{"compound": "Ti4N3SO", "space_group": "No. 8", "method": "DFT-r2SCAN", "V/N [Å^3/atom]": 11.8}
{"compound": "AlGa4NP4", "space_group": "R3m", "method": "DFT-HSE06", "V/N [Å^3/atom]": 18.3}
{"compound": "Mg2Y3", "space_group": "No. 123", "system": "external pressure of 1.5 GPa", "method": "PET-MAD-S 1.6 (machine-learned potential)", "V/N [Å^3/atom]": 28.0}
{"compound": "Ti6C3N2", "space_group": "C2/m", "system": "-1% biaxial strain in the (010) plane", "method": "SevenNet-l3i5 (machine-learned potential)", "V/N [Å^3/atom]": 10.8}
{"compound": "Mn3Pt4Ni", "space_group": "Cmmm", "system": "+3.6% uniaxial strain along [100]", "method": "MACE-MPA-0 (machine-learned potential)", "V/N [Å^3/atom]": 14.7}
{"compound": "Co3Pt2", "space_group": "No. 164", "system": "+0.75% equibiaxial strain in (0001)", "method": "MACE-MPA-0 (machine-learned potential)", "V/N [Å^3/atom]": 13.3}
{"compound": "LaZr2Pb", "space_group": "No. 63", "method": "vdW-DF3-opt1", "V/N [Å^3/atom]": 27.5}
{"compound": "La2STeH2", "space_group": "P-3m1", "method": "WC", "V/N [Å^3/atom]": 19.8}
{"compound": "La2Pt2SiGe3", "space_group": "No. 38", "system": "ε_[001] = -1.5%, uniaxial", "method": "DFT-PBEsol", "V/N [Å^3/atom]": 20.2}
{"compound": "MnFe2Ga", "space_group": "P4/mmm", "method": "HISS", "remark": "doubtful", "V/N [Å^3/atom]": 14.1}
{"compound": "15R-zinc sulphide", "space_group": "No. 160", "method": "DFT (LDA)", "V/N [Å^3/atom]": 18.7, "experiment": "volume 19.85 Å³/atom (15-layer polytype, diffraction)"}
{"compound": "PbMg5Se4Te2", "space_group": "No. 156", "method": "PET-OMat-S (machine-learned potential)", "V/N [Å^3/atom]": 31.4}
{"compound": "B6PAs3Sb2", "space_group": "No. 156", "method": "DFT (LDA)", "V/N [Å^3/atom]": 14.6}
{"compound": "NiSeTe", "space_group": "No. 198", "method": "PET-OMat-S (machine-learned potential)", "V/N [Å^3/atom]": 19.6}
{"compound": "Ir3Si2", "space_group": "No. 164", "system": "+1% equibiaxial strain in (0001)", "method": "DFT-PBEsol", "V/N [Å^3/atom]": 14.1}
{"compound": "NiFe", "space_group": "No. 221", "method": "revTPSS", "V/N [Å^3/atom]": 11.1, "experiment": "NiFe (P4/mmm): volume 11.49 Å³/atom (diffraction)"}
{"compound": "SrHF (strontium hydride fluoride)", "space_group": "No. 129", "method": "GAM", "V/N [Å^3/atom]": 17.1}
{"compound": "Rh2CoAl3", "space_group": "No. 123", "method": "DFT-PBEsol", "V/N [Å^3/atom]": 12.5}
{"compound": "PtNi5", "space_group": "No. 189", "method": "SevenNet-0 (machine-learned potential)", "V/N [Å^3/atom]": 11.7}
{"compound": "C38H40Cl6N6O2S2", "space_group": "No. 2", "system": "external pressure of 1 GPa", "method": "r2SCAN+D3(BJ)", "V/N [Å^3/atom]": 9.9, "experiment": "C38H40Cl6N6O2S2 (P-1) at ambient pressure: volume 11.05 Å³/atom (173 K, diffraction)"}
{"compound": "ScCl3", "space_group": "Pmmn", "method": "rev-vdW-DF2", "V/N [Å^3/atom]": 24.9, "experiment": "ScCl3 (R-3): volume 26.11 Å³/atom (293 K, diffraction)"}
{"compound": "MgPdAu6", "space_group": "I4/mmm", "method": "PET-OMat-S (machine-learned potential)", "V/N [Å^3/atom]": 17.5}
{"compound": "MgZnAl4O8", "space_group": "F-43m", "system": "at 8 GPa", "method": "DFT-PBEsol", "V/N [Å^3/atom]": 9.1}
{"compound": "In3AlP2Sb2", "space_group": "No. 6", "method": "DFT-r2SCAN", "V/N [Å^3/atom]": 28.8}